First-principles data

rhombohedral NiSi₄ in R3̄m, #166 by r2SCAN → V/N 16.3 Å³ per atom
monoclinic FO₂RbSe in P2₁/m, #11 by r2SCAN → V/N 20.2 Å³ per atom
hexagonal CdLaZn in P6̄m2, #187 by PBEsol → V/N 23.5 Å³ per atom
hexagonal Co₂H₆La in P6/mmm, #191, no spin by r2SCAN → V/N 8.3 Å³ per atom
monoclinic NaTl₄ in C2/m, #12 by r2SCAN → V/N 29.2 Å³ per atom
rhombohedral Ba₂GeO₁₂Sr₂Ti₃ in R3̄m, #166 by r2SCAN → V/N 12.1 Å³ per atom
tetragonal NbO₄Y in I4₁/amd, #141 by r2SCAN → V/N 14.6 Å³ per atom [experiment: NbO4Y (C2/c): volume = 12.36 Å³/atom (diffraction)]
ilmenite-type NaNbO₃ by r2SCAN → V/N 12.8 Å³ per atom [experiment: volume = 12.83 Å³/atom (diffraction)]
RbNb3S6 in P-3m1 by r2SCAN → V/N 25.3 Å³ per atom
monoclinic H₂LuNa₃O₈Si₂ in C2/c, #15 by r2SCAN → V/N 11.6 Å³ per atom
InSb2Se4Cl in C2/m by r²SCAN+rVV10 → V/N 26.0 Å³ per atom
tetragonal In₂Te in P4/nmm, #129 by PBEsol → V/N 28.5 Å³ per atom
orthorhombic AlBiS₃ in Ama2, #40 by r²SCAN+rVV10 → V/N 25.7 Å³ per atom
cubic AgLiMg₂ in Fm3̄m, #225 by r2SCAN → V/N 18.3 Å³ per atom
trigonal PdPo₂Pt in P3̄m1, #164 by r²SCAN+rVV10 → V/N 23.3 Å³ per atom
alpha-NaFeO2-type HfN₂Sr in R3̄m, #166 by r²SCAN+rVV10 → V/N 14.2 Å³ per atom
cubic Cu₂NiSn in F4̄3m, #216 by r2SCAN → V/N 13.4 Å³ per atom [experiment: Cu2NiSn (Fm-3m): volume = 13.26 Å³/atom (diffraction)]
wurtzite AsGa in P6₃mc, #186 by HSE06+D3 → V/N 22.1 Å³ per atom [experiment: AsGa (F-43m): volume = 22.59 Å³/atom (diffraction)]
L12 Pt₃Zn in Pm3̄m, #221 by r2SCAN → V/N 14.8 Å³ per atom [experiment: volume = 14.75 Å³/atom (diffraction)]
tetragonal BCl₄Na in I4₁/a, #88 by r2SCAN → V/N 25.1 Å³ per atom
monoclinic AlNaO₈Si₃ in Pc, #7 by r2SCAN → V/N 13.2 Å³ per atom [experiment: AlNaO8Si3 (P-1): volume = 12.77 Å³/atom (diffraction)]
trigonal O₂SrTl₂ in P3̄m1, #164 by r2SCAN → V/N 21.3 Å³ per atom
NaLiRe2N4 in P-3m1 by r2SCAN → V/N 9.8 Å³ per atom
Hf2GeN2I4 in Pm by r²SCAN+D4 → V/N 28.2 Å³ per atom